Calculated properties

LuPd2Ga2 (space group #139) by SevenNet-l3i5 (machine-learned potential) (remark: without LO-TO splitting) => top optical phonon 246 cm⁻¹
Na2MoO2Te2 (space group C2/c) by DFT-PBEsol (remark: doubtful) => mean electronic relative permittivity 5.236, long-wavelength refractive index (mean over directions) 2.288
V2AuC (space group #166) by r²SCAN+SOC => energy of formation -0.5 eV per atom
Pd3Hg (space group #139) by DFT-PBEsol => density of states within about 0.2 eV of the Fermi level 0.857 states/eV per atom, mean Fermi velocity 3.211 10⁵ m/s
K2NiF4-type Sr2TiO4, applied [100]–[001] shear of +1.5% by DFT-r2SCAN => lowest optical phonon at the zone centre (negative if imaginary) 117.3 cm⁻¹, mean electronic relative permittivity 4.549, long-wavelength refractive index (mean over directions) 2.133 [measured: unstrained Sr2TiO4 (I4/mmm): electronic permittivity 4.5 (powder, infrared reflectivity fit)]
InAl3N4 (space group #156), +1.6% (0001) biaxial strain by WC => volume 12 Å³ per atom
TiNbSi2 (space group #26) by TPSS => volume 15 Å³ per atom
Hf2Au2InGa (space group P-4m2) by DFT-r2SCAN => calculated band gap 0.6 eV
YSc3In4 (space group #139) by DFT-HSE06 => density of states within about 0.2 eV of the Fermi level 0.645 states/eV per atom
Rb2NaGaI4 (space group #10) by DFT-HSE06 (remark: doubtful) => hole mass (harmonic mean over directions) 1.457 m_e
Al3P2As (space group #119) by DFT-PBEsol (remark: doubtful) => mean electron mass 0.32 electron masses
La3GaO (space group #221) by DFT-PBEsol => lowest optical phonon at the zone centre (negative if imaginary) 80.70 cm⁻¹, electron-phonon coupling constant λ 0.378, electrons' mean free path at 300 K 6.591 nm